## (010) ZnBa2P2 surface (space group Ibam, No. 72)
the study of adsorption in HSE06 (starting from r²SCAN's structures) results
energy of adsorption of CO from the Heyd–Scuseria–Ernzerhof (HSE06) functional: -0.47 eV

## Pa2O4F (space group R-3m, No. 166), neutral missing oxygen atom (v_O)
DFT (r2SCAN) results
net magnetic moment of the vacancy supercell relative to the pristine supercell: 0.25 μ_B

## Ti2CN (space group P4/mmm, No. 123)
DFT (r2SCAN) results
bulk elastic modulus: 282 GPa

## dysprosium tantalate (DyTaO4) (space group P2/c, No. 13)
DFT (r2SCAN) results
average volume per atom: 12.2 Å^3/atom
experimental value: volume 12.36 Å³/atom (diffraction)

## (0001) AlTi4O2 surface (space group P6_3/mmc, No. 194)
DFT (r2SCAN) results
surface formation energy: 1.94 J/m2

## (100) Bi2O6C4 surface (space group C2/m, No. 12)
r²SCAN+rVV10 results
surface formation energy: 0.25 J/m2

## MgBeTe2 (space group I-42d), (110) surface
r²SCAN+rVV10 results
surface formation energy: 0.49 J/m2

## PbAl3Au2 (space group P-3m1, No. 164)
DFT (r2SCAN) results
average volume per atom: 20.9 Å^3/atom

## Cr6CuGd4O24 (space group P1, No. 1)
DFT (r2SCAN) results
remark: the magnetic order is undecided
largest atomic magnetic moment: 6.89 μ_B
net magnetization: 0.77 T
FM stabilisation energy against the most favourable competing order: 0.3 meV per magnetic atom

## Sr4NaSiS4 (space group P-4b2, No. 117), NM calculation
DFT (r2SCAN) results
calculated minimum direct band gap: 0.83 eV

## BeCdTe2 (space group Pna2_1, No. 33)
r²SCAN+rVV10 results
magnetic moment per atom: 0.00 μ_B/atom

## UZnAsN (space group R-3m)
DFT (r2SCAN) results
E_form: -1.06 eV/atom

## calcite (calcium carbonate)
DFT (r2SCAN) results
ρ: 2.72 g/cm^3
formation energy with respect to competing phases: -221 meV/atom
cohesive energy: 6.06 eV/atom
experimental value: density 2.71 g/cm³ (calcite, 298 K), cohesive energy 2849.3 kJ/mol (298.15 K, enthalpy of atomisation at 298 K)

## Zr3Zn2Si3 (space group Pmma)
DFT (r2SCAN) results
E_form: -0.66 eV/atom

## Al2Te5 (space group C2/c)
r²SCAN+rVV10 results
interlayer slip barrier per unit area: 0.47 meV/Å²
energy barrier for interlayer sliding at the more resistant gap if two exist: 0.47 meV/Å²

## Zr2Ni5Rh (space group Amm2)
DFT (r2SCAN) results
bulk elastic modulus: 191 GPa

## chromium tantalate (CrTaO4) (space group I4_1md, No. 109)
r²SCAN+U results
magnetic moment per atom: 0.00 μ_B/atom

## Sc2In2N (space group R-3m)
DFT (r2SCAN) results
ρ: 5.83 g/cm^3
formation energy with respect to competing phases: 105 meV/atom
cohesive energy: 4.58 eV/atom
electronic DOS g(EF): 0.57 per eV per atom

## AlLiGe2N4 (space group I-42m, No. 121)
DFT (r2SCAN) results
rigidity modulus: 110 GPa
Young's modulus: 273 GPa

## Hf2N3H2 (space group R-3m, No. 166)
r²SCAN+D4 results
rigidity modulus: 67 GPa
Young's modulus: 162 GPa

## (110) AlMnTi surface (space group Imma, No. 74)
DFT (r2SCAN) results
surface formation energy: 1.92 J/m2

## Mo3Ru (space group Pm-3n), (210) surface
DFT (r2SCAN) results
surface formation energy: 2.99 J/m2

## (100) Au3AgPt2 surface (space group Amm2, No. 38), slab: large
DFT (r2SCAN) results
r2SCAN-calculated adsorption energy E_ads for OH: 0.63 eV
r2SCAN-calculated adsorption energy E_ads for OOH: 3.78 eV
r²SCAN relative adsorption energy ΔΔE_ads(OH − OOH): -3.15 eV

## MnNb3Sb2 (space group P2_1/m, No. 11)
DFT (r2SCAN) results
average volume per atom: 19.6 Å^3/atom